Calculated properties

Task: estimate the DFT-r2SCAN result for B4 magnesium selenide.
Answer: cell volume per atom 26.2 A^3/atom

Q: What does DFT-PBEsol give for Lu2SbBi (space group R-3m)?
A: The cell volume per atom is 27.8 A^3/atom.

Task: estimate the DFT-PBEsol result for CdZn5S6 (space group R3).
Answer: cell volume per atom 20.0 A^3/atom

When CaGeO3 (Pnma) is measured, the volume is 10.32 Å³/atom (diffraction).
Q: What does DFT-r2SCAN give for cubic calcium metagermanate perovskite?
A: The cell volume per atom is 10.4 A^3/atom.